Calculated properties

MgTiO3 in R3c, on the lattice of MgSiO3 by DFT (PBE) (remark: without LO-TO splitting) => highest zone-center phonon 903 cm-1 [measured: unstrained MgTiO3 (R-3): highest zone-centre phonon = 714 cm⁻¹ (powder, 293 K, Raman spectroscopy)]
CaLu2CrO6 in R-3 by MACE-MPA-0 (machine-learned potential) (remark: without LO-TO splitting) => highest zone-center phonon 607 cm-1
Cu2InGaO4 in P-3m1, +1.2% uniaxial strain along [1-100] by DFT (PBEsol) (remark: without LO-TO splitting) => highest zone-center phonon 723 cm-1
Al$_3$P$_2$As in P3m1, +2.25% biaxial strain in the (10-10) plane, other dimensions held by GFN1-xTB (tight binding) (remark: without LO-TO splitting) => highest zone-center phonon 381 cm-1
Sc2Te2ClI in P3m1 by PBE+D3(BJ) (remark: without LO-TO splitting) => highest zone-center phonon 281 cm-1
Sb2AlP2As in P3m1 by DFT (PBE) (remark: without LO-TO splitting) => highest zone-center phonon 481 cm-1
Pb$_3$S$_2$Se in P$\bar{3}$m1 by SevenNet-0 (machine-learned potential) (remark: without LO-TO splitting) => highest zone-center phonon 221 cm-1
HfTiO4 in Pc by DFT (PBE) (remark: without LO-TO splitting) => highest zone-center phonon 758 cm-1